{"formula": "ordered W0.75Mo0.25S2", "sg": "P-6m2", "xc": "HSE06@PBE", "computed largest gap near EF [eV]": 1.344, "computed occupied-unoccupied gap [eV]": 1.344, "experimental value": "W0.75Mo0.25S2 (alloy, P63/mmc): band gap 2.27 eV (1 layer, 300 K, scanning tunnelling spectroscopy)"}